Simulation summary

CdZn3O4 (space group Cm), on the lattice of MgZn3O4 by HSE06@PBE => calculated direct gap Eg,dir 2.106 eV [experiment: CdZn3O4 (alloy, P63mc): band gap 2.46 eV (film, near-band-edge luminescence)]
Li2PbHfSe4 (space group Pmm2) by GW (G0W0@PBE) => calculated direct gap Eg,dir 1.304 eV